Calculated properties

Crystal	Symmetry	Method	Cell volume per atom [Å^3/atom]	experiment
hexagonal titanium dichloride	P6₃/mmc, no. 194	HSE06+D3	19.7	-
BaZn2Sb2	Pnma	r2SCAN meta-GGA	27.9	-
hexagonal ZrTiSi	P6̄2m, no. 189	r2SCAN meta-GGA	17.6	-
alpha-HgI2	P42/nmc	r²SCAN+rVV10	40.2	volume = 39.46 Å³/atom (diffraction)
orthorhombic LiAlTiO₄	Imma, no. 74	r²SCANh	9.7	-
Mg3Si(BO3)2(CO3)2	R-3	r2SCAN meta-GGA	8.7	-
Cu4Mg2HfTiO8	C2/c	r2SCAN meta-GGA	11.9	-
Zr₂InC MAX phase	P6₃/mmc, no. 194	GGA-PBEsol	17.9	-
orthorhombic MgAlSbTe	Pna2₁, no. 33	HSE06 hybrid DFT	31.7	-
2H-tungsten diselenide	P6₃/mmc, no. 194	optB86b-vdW	21.0	volume = 20.26 Å³/atom (diffraction)
Sr2AuSi3	Fmmm	r2SCAN meta-GGA	23.6	-
RuN2O2F4	C2/m	optB86b-vdW	13.2	-